First-principles data

## Ru2Ir, (0001) film, about 13 Å thick ({111} on the underlying cubic axes), with Ag for the outermost Ru
revPBE results
electronic DOS in a window of about ±0.2 eV centered on the Fermi energy: 0.757 states/eV per atom

## ZrCl in R-3m, sheet, 1 layer
LDA (VWN) results
remark: doubtful
electronic DOS in a window of about ±0.2 eV centered on the Fermi energy: 0.247 states/eV per atom

## Ga3AlN2P2 in Cm
PBE results
remark: doubtful: it includes the strain energy of another functional's geometry
formation energy per atom: -0.33 eV atom⁻¹

## FeB-type TiSi, neutral C at an interstitial site (C_i), Ti-rich environment, 32 atoms per supercell
MACE-MPA-0 (machine-learned potential) results
E_form: 1.20 eV

## SnCoCl6 in R3, No. 146
rev-vdW-DF2 results
V/N: 24.0 Å^3/atom

## HfZrO4 in Pmmn, (100) surface, 7.1 Å film
HSE06@PBE results
conduction band minimum below the vacuum level: 1.48 eV

## Nb2TaC3 in Immm, No. 71
PBEsol results
a-axis length: 3.143 Å
b: 4.438 Å
cell length c: 9.434 Å
ρ: 10.17 g/cm³
mean distance to the closest neighbouring atom: 2.215 Å
shortest interatomic contact: 2.211 Å

## In6GaP7 in R3m, No. 160, neutral P vacancy (V_P) (site 2 of 7), simulation box of 42 atoms
r2SCAN+rVV10 results
remark: doubtful
net magnetic moment of the simulation cell (spin only): 0.333 Bohr magnetons
maximum local spin moment: 0.027 Bohr magnetons

## AuNa2 (100) in I4/mcm, No. 140, 11.1 Å slab
PBE results
surface energy γ: 0.35 J m-2

## Sn2Cr, slab model of the (0001) surface, roughly 10 Å in thickness, outermost Cr sites occupied by Mo
PBE results
electronic DOS in a window of about ±0.2 eV centered on the Fermi energy: 0.752 states/eV per atom
spin polarization ratio near the Fermi energy: 0.52 %
maximum local spin moment: 2.676 Bohr magnetons

## SnMg3Se4 in Pm-3m, No. 221
PBE results
remark: doubtful: the cell and its end members may not have kept one structure
mixing energy relative to SnSe and MgSe in the Fm-3m structure: 74.01 meV/atom

## alpha-GaAgO2 (11-20) in R-3m, No. 166, 9.0 Å slab
PBEsol results
conduction band minimum below the vacuum level: 4.56 eV

## PdCoFe14 in Pm-3m, No. 221
EAM (force field) results
transverse wave speed cT in a polycrystalline solid: 3.043 km s⁻¹
Debye temperature derived from elastic moduli: 444.8 K

## GeSiN2O (001) in P21, No. 4, 4.8 Å slab
PBE results
ionization potential: 6.50 eV

## FeLaSi (100) in P4/nmm, No. 129, 8.1 Å slab
PBEsol results
remark: doubtful
work function Φ: 3.26 eV
expt.: FeLaSi (P4/nmm): work function = 3.2 eV (powder)

## InGaPAs in Pmm2, Si substituting for P, 1 in 8
PBEsol results
a-axis length: 4.048 Å
b: 4.080 Å
cell length c: 5.818 Å
average nearest-neighbor distance at the 4-coordinate dopant site: 2.468 Å
relative change in mean atomic volume: 0.396 %

## VTiO4 in Cmmm, No. 65
PBEsol results
V/N: 10.0 Å^3/atom

## WTaN2 (100) in Pmn21, No. 31, 4.6 Å slab
PBEsol results
work function Φ: 3.62 eV

## B2 AlNi in Pm-3m, (110) surface, 10.2 Å film
LDA results
work function Φ: 4.79 eV
expt.: work function = 4.81 eV (CsCl structure (B2), (110) face, photoemission low-energy cutoff)

## Sn2GeSiO8 in I-4, No. 82, neutral Si antisite on the Sn site (Si_Sn) (4-fold site), 24 atoms per supercell, pure elements as reference
PBE results
remark: doubtful: it includes the strain energy of another functional's geometry
E_form: -1.97 eV

## Ni2GeSi in P21/m, No. 11
SevenNet-l3i5 (machine-learned potential) results
shear modulus (VRH average): 45.66 GPa
modulus of elasticity (Hill average): 125.3 GPa

## In2GaSb2As in Cm, (010) surface, 6.7 Å film
r²SCAN results
computed energy gap: 0.57 eV

## B3N2P in R32, C substituting for N (site 2 of 2), 1 in 12
SevenNet-l3i5+D3(BJ) (machine-learned potential) results
substitutional energy: 2.50 eV

## NaBH4 in P42/nmc, (001) surface, 11.6 Å film
LDA results
computed lowest direct band-gap energy E_dir: 5.902 eV

## MoWS3Te in P3m1, No. 156, substitutional Cl impurity at the S site (Cl_S) (site 2 of 3), substitution level 1/12
LDA results
remark: doubtful: it includes the strain energy of another functional's geometry
substitutional energy: 0.96 eV

## α-SnO
LDA results
electronic DOS in a window of about ±0.4 eV centered on the Fermi energy: 0.053 states/eV per atom

## RbCsH2 in P4/mmm, No. 123
r²SCAN results
mixing energy relative to RbH and CsH in the Fm-3m structure: 12.86 meV/atom

## Ni8CO in P4/mmm, neutral B interstitial, 40-atom cell, from the pure elements
r²SCAN results
remark: doubtful: it includes the strain energy of another functional's geometry
E_form: -0.27 eV

## ZrSiGeO6 in P2, No. 3
revPBE results
computed energy gap: 4.68 eV

## Ga4N3P in P3m1, No. 156, substitutional Cd impurity at the Ga site (Cd_Ga) (site 2 of 4), substitution level 1/16
r2SCAN+rVV10 results
electronic DOS in a window of about ±0.4 eV centered on the Fermi energy: 0.050 states/eV per atom

## Ga2IrLi in Fm-3m, No. 225
r²SCAN results
a-axis length: 6.029 Å
expt.: a = 6.004 Å (diffraction)

## BaSrTiO4 in I4mm
HSE06 results
computed energy gap: 3.41 eV